Simulation summary

SnGeS4 (I-4) (+3% biaxial strain in the (100) plane) was studied in DFT (LDA) (remark: without LO-TO splitting), where its highest Γ-point phonon frequency equals 381 cm^-1.
Within SevenNet-0 (machine-learned potential), hexagonal ZnAuNd<sub>2</sub>Si<sub>2</sub> (P-6m2) (remark: without LO-TO splitting) is found to have a highest Γ-point phonon frequency of 291 cm^-1.
As measured, unstrained ZnS (F-43m) has a highest zone-centre phonon of 277 cm⁻¹ (Raman scattering at room temperature). Within vdW-DF3-opt2, wurtzite zinc sulphide (P6<sub>3</sub>mc) (under +4.5% shear between [1-100] and [0001]) (remark: without LO-TO splitting) is found to have a highest Γ-point phonon frequency of 332 cm^-1.
Within DFT (LDA), trigonal CV<sub>2</sub> (P-3m1) (uniaxially strained by +2.4% along [11-20]) (remark: doubtful: the cells may differ in a second way, such as a distortion that only some of them made, so their differences needn't come from the stated change; without LO-TO splitting) is found to have a highest Γ-point phonon frequency of 764 cm^-1.
tetragonal GaInCa<sub>2</sub>N<sub>2</sub> (P4mm) (under 3 GPa) was studied in hybrid DFT (HSE06) (remark: without LO-TO splitting), where its highest Γ-point phonon frequency equals 736 cm^-1.
cubic GaOs (Pm-3m) was studied in PET-OMat-S (machine-learned potential) (remark: without LO-TO splitting), where its highest Γ-point phonon frequency equals 194 cm^-1.
Within PET-OMat-S (machine-learned potential), rhombohedral Ga<sub>3</sub>B<sub>2</sub>P<sub>5</sub> (R3m) (remark: without LO-TO splitting) is found to have a highest Γ-point phonon frequency of 747 cm^-1.
Within PET-OMAD-S (machine-learned potential), Al3P2As (C2/m) (remark: without LO-TO splitting) is found to have a highest Γ-point phonon frequency of 443 cm^-1.
tetragonal ZnMgLi<sub>2</sub>Sb<sub>2</sub> (P-4m2) was studied in BLYP (remark: without LO-TO splitting), where its highest Γ-point phonon frequency equals 328 cm^-1.
When MgSiN2 (wurtzite-derived orthorhombic, Pna21) is measured, the highest zone-centre phonon is 1026 cm⁻¹ (powder, Raman). Within SOGGA, chalcopyrite MgSiN2 (I-42d) (remark: without LO-TO splitting) is found to have a highest Γ-point phonon frequency of 870 cm^-1.
MgPd2Ga (P4/mmm) was studied in HISS (remark: doubtful: it relaxed to a cell whose proportions differ from the given one's by over 8%; without LO-TO splitting), where its highest Γ-point phonon frequency equals 279 cm^-1.
Within hybrid DFT (HSE06), WNi3Zn2 (P4/mmm) (remark: without LO-TO splitting) is found to have a highest Γ-point phonon frequency of 250 cm^-1.